Calculated properties

Compound & Symmetry & experiment & Method & Result \\
\hline
CH$_{4}$S & C2/c & - & r²SCAN+rVV10 & cell volume per atom 11.0 Å3/atom \\
GaIr$_{4}$Sc$_{2}$Si$_{3}$ & P-4m2 & - & DFT-r2SCAN & magnitude of the Ga quadrupole coupling constant 7.21 MHz; highest-frequency Ga NQR line 3.60 MHz \\
inverse Heusler RhFe$_{2}$Ge & - & - & r²SCAN + spin-orbit coupling & orbital magnetic moment of rhodium with spins along the a axis 0.015 Bohr magnetons \\
IrY$_{2}$Si$_{2}$ & P4/mbm & - & DFT-r2SCAN & real dielectric function ε$_{1}$(633 nm) 11; Im(ε) at 633 nm 13 \\
Ni$_{3}$Y$_{4}$Ge$_{8}$ & Pmm2 & - & DFT-r2SCAN & occupation n_4p per Ge atom 2.9; Ge 4p-band center vs. E$_{F}$ (occupied states) -3.44 eV \\
AuCu$_{5}$BaP$_{2}$ & P4/mmm & - & DFT-r2SCAN & nearest-neighbour bond length d(Cu–P) 2.28 Å; nearest-neighbour bond length d(Cu–Au) 2.63 Å; nearest-neighbour bond length d(Ba–P) 3.46 Å \\
Zn$_{2}$Ag$_{3}$Y & P6$_{3}$/mmc & - & DFT-r2SCAN & maximum ρλ over the transport axes 11.9 ×10⁻¹⁶ Ω m² \\
Sr3Au4Al7 & C2/m & - & DFT-r2SCAN & formation energy -0.55 eV/atom \\
Cs$_{4}$As$_{2}$O$_{5}$ & Cm & - & r²SCAN+rVV10 & cell volume per atom 24.4 Å3/atom \\
RhMgCuO$_{4}$ & Imma & - & r²SCAN+U & maximum ρλ over the transport axes 82.3 ×10⁻¹⁶ Ω m²; spin polarization of the current 100 % \\
ordered ZnSe$_{0.5}$S$_{0.5}$ & P3m1 & - & DFT-r2SCAN & pressure derivative of the band gap 55.2 meV/GPa; theoretical band gap volume deformation potential -3.90 eV; theoretical direct-gap volume deformation potential a$_{V}$ -3.90 eV; incompressibility K 70.7 GPa \\
C$_{15}$H$_{24}$N$_{2}$O$_{4}$ & P1 & volume 8.55 Å³/atom (296 K, diffraction) & r²SCAN+rVV10 & cell volume per atom 8.0 Å3/atom \\